How well do first-principles methods describe HgO (P3121)?

### Density
| source | value | notes |
|---|---|---|
| expt. | 11.14 g/cm³ | trigonal |
| HSE06 | 9.91 g/cm³ | calculated |
| PBE | 9.723 g/cm³ | calculated |

### Formation energy
| source | value | notes |
|---|---|---|
| expt. | -90.18 kJ/mol, or -0.4673 eV/atom | formation enthalpy, trigonal, 298.15 K |
| HSE06 | -0.281 eV/atom | calculated |

### Lattice constant c
| source | value | notes |
|---|---|---|
| expt. | 8.681 Å | diffraction |
| PBE | 8.985 Å | calculated |

### Lattice constant a
| source | value | notes |
|---|---|---|
| expt. | 3.577 Å | diffraction |
| PBE | 3.776 Å | calculated |